{"compound": "In2Ga2PAs3", "space_group": "P3m1", "system": "+2.4% uniaxial strain along [0001]", "method": "HSE06", "calculated energy gap [eV]": 0.39}
{"compound": "magnesium titanium trioxide (MgTiO3)", "space_group": "C2/m", "method": "LDA", "calculated energy gap [eV]": 3.49, "measured": "MgTiO3 (R-3): band gap 3.7 eV (298 K)"}
{"compound": "SnGe", "space_group": "P-3m1", "system": "at 1 GPa", "method": "PBEsol", "calculated energy gap [eV]": 0.00}
{"compound": "In3GaP4", "space_group": "Pmm2", "method": "r²SCAN", "calculated energy gap [eV]": 1.18, "measured": "In0.75Ga0.25P (P63mc): band gap 1.6 eV (nanostructure, 10 K, photoluminescence assigned to band-to-band emission)"}
{"compound": "FeSi-type PtAl", "system": "+2.4% uniaxial strain along [111]", "method": "AM05", "calculated energy gap [eV]": 0.00, "measured": "unstrained PtAl (cubic chiral B20 (FeSi type), P213): band gap 0 eV (metallic, no gap)"}
{"compound": "K2CaSn2S4", "space_group": "C2/m", "system": "+1.2% biaxial strain in the (100) plane", "method": "PBEsol", "calculated energy gap [eV]": 1.07}
{"compound": "ScZr4", "space_group": "I4/m", "method": "HSEsol", "calculated energy gap [eV]": 0.00}
{"compound": "orthorhombic disilver selenide", "method": "MS2", "calculated energy gap [eV]": 0.00, "measured": "band gap 0.15 eV (orthorhombic)"}